First-principles data

RePtS₄ in No. 10 / DFT (LDA) / formation energy per atom -0.48 eV/atom
Ni₂Pd₂SiGe₃ in No. 6, -1.5% axial strain in the [100] direction / DFT-r2SCAN / D(E) averaged from about 0.2 eV below to about 0.2 eV above EF 0.351 states/eV per atom / strain energy per atom 1.846 meV atom⁻¹ / longitudinal stress in uniaxial tension (+) or compression (−) -2.519 GPa
GaS in P63/mmc, started as NiAs type / MS2 / calculated electronic band gap 0.00 eV [observed: GaS (phase not stated): band gap 2.53 eV (single crystal, 298 K, indirect)]
BaSrTi2O6 in P4mm / SevenNet-l3i5 (machine-learned potential) / atomic volume 12.9 Å³/atom
Sn2GeSi in Pm / DFT (LDA) / atomic volume 26.5 Å³/atom
ordered Cd₀.₂₅Mg₀.₇₅O in No. 156 / DFT-r2SCAN (remark: doubtful: it includes the strain energy of another functional's geometry) / formation energy per atom -2.40 eV/atom
In4GaAlAs6 in P3m1 / DFT-PBE (remark: doubtful: it includes the strain energy of another functional's geometry) / formation energy per atom -0.26 eV/atom
SnSi2Ge3 in I-4m2, +2% biaxial strain in the (001) plane / DFT-PBEsol / strain energy per atom 6.724 meV atom⁻¹ / average in-plane stress (σxx + σyy)/2 (tensile > 0) 2.294 GPa
TiZnCO in No. 160, (101̄0) biaxial strain, ε = +1.5% / PET-OMat-S (machine-learned potential) / lowest zone-center optical phonon frequency (negative if imaginary) 129.6 1/cm
ordered WS₁.₅Se₀.₅ in No. 187 / rev-vdW-DF2 / atomic volume 18.6 Å³/atom
Na₂SbNbO₆ in No. 148 / SevenNet-l3i5+D3(BJ) (machine-learned potential) / atomic volume 11.9 Å³/atom
ScSbSTe₂ in No. 160 / optB88-vdW / bulk modulus B0 42 GPa
LaTeCl in P4/nmm, -3.6% uniaxial strain along [110] / DFT-PBEsol / lowest zone-center optical phonon frequency (negative if imaginary) 60.78 1/cm
AlTi₃O₆ in No. 146 / DFT-PBE / D(E) averaged from about 0.2 eV below to about 0.2 eV above EF 0.590 states/eV per atom
ordered MgBr₁.₅I₀.₅ in No. 156, +1.5% axial strain in the [112̄0] direction / GW (G0W0@PBE) / calculated min. direct gap 4.702 eV
Al₃CuCo in No. 107, (001) biaxial strain, ε = -2% / DFT-PBE / D(E) averaged from about 0.2 eV below to about 0.2 eV above EF 0.482 states/eV per atom / average in-plane stress (σxx + σyy)/2 (tensile > 0) -1.634 GPa
hexagonal lanthanum chloride in No. 176, (0001) biaxial strain, ε = +1.2% / DFT-PBE / lattice strain perpendicular to the (0001) planes -1.021 %
Zr4SSe7, sheet, -1.5% biaxial strain in its plane / HSE06@PBE / calculated min. direct gap 1.248 eV
Mn2HfTiO6 in R3 / DFT-PBEsol / magnetic moment 0.00 μ_B/atom
Ge7C in P3m1 / DFT (LDA) (remark: doubtful) / D(E) averaged from about 0.2 eV below to about 0.2 eV above EF 0.084 states/eV per atom
ordered Sn₀.₅Si₀.₅O₂ in No. 5 / mBJ / hole effective mass (harmonic mean over directions) 2.857 m_e
TaTiNb2Cu4 in P4mm, at 8 GPa / DFT-r2SCAN / ΔV/V0 -4.174 %
Sc₂GeSiO₇ in No. 8, ε_biax = +1.6% in the (001) plane, all other strains zero / DFT-HSE06 (remark: doubtful: it includes the strain energy of another functional's geometry) / strain energy per atom 4.203 meV atom⁻¹
Ga₃ScB₄O₁₂ in No. 155 / DFT-PBE / atomic volume 9.7 Å³/atom
SnHfO₄ in No. 65, (001) biaxial strain, ε = +3% / PET-OMat-S (machine-learned potential) / atomic volume 13.2 Å³/atom
Mg3Cd4HgTe8 in Pm / MACE-MPA-0 (machine-learned potential) / formation energy per atom -0.60 eV/atom
ordered Mg₀.₂Zn₀.₈O in No. 186 / HSE06@PBE / calculated electronic band gap 2.89 eV [observed: Mg0.2Zn0.8O (wurtzite, P63mc): band gap 3.58 eV (film, 300 K, UV-Vis transmittance and reflectance)]
Li2MnN2 in P-3m1 / SevenNet-l3i5 (machine-learned potential) / lowest zone-center optical phonon frequency (negative if imaginary) 272.9 1/cm
cubic sodium bismuthide / DFT-r2SCAN (remark: without LO-TO splitting) / top zone-centre optical mode 161 1/cm
CsPbI₃ (cesium lead iodide) in No. 221, in the unit cell of CsPbBr₃ / PET-OMAD-S (machine-learned potential) / G_VRH 12.59 GPa / aggregate Young's modulus Y (VRH) 33.98 GPa / C11 94.53 GPa / C12 9.40 GPa / C44 3.75 GPa / VRH Poisson's ratio 0.350
Cd₈SSeTe₆ in No. 25, ε_biax = +1% in the (100) plane, all other strains zero / DFT-PBE / average nearest-neighbour interatomic distance 2.762 angstrom / d_min(Se–first shell) 2.718 angstrom / maximum first-shell Se–neighbour separation r_max 2.731 angstrom
NiCo₅Ru in No. 8, -1.2% axial strain in the [010] direction / DFT-PBE / cell length a 8.390 angstrom / lattice parameter b 2.498 angstrom / cell parameter along the c axis 7.601 angstrom / ρ 9.524 g/cm³ / average nearest-neighbour interatomic distance 2.487 angstrom / d_min(Ni–first shell) 2.481 angstrom